Simulation summary

Crystal, Symmetry, Method, Average volume per atom [A^3/atom], measured
VSi3C4, "P3m1, trigonal", MACE-MPA-0 (machine-learned potential), 10.9, -
Ge2SSe, Pmc21, DFT (LDA), 20.2, -
ordered CoGe0.5Si0.5, "P21, monoclinic", PET-MAD-S 1.6 (machine-learned potential), 11.2, -
rock-salt ZrN, Fm-3m, SevenNet-0 (machine-learned potential), 12.3, volume 11.99 Å³/atom (diffraction)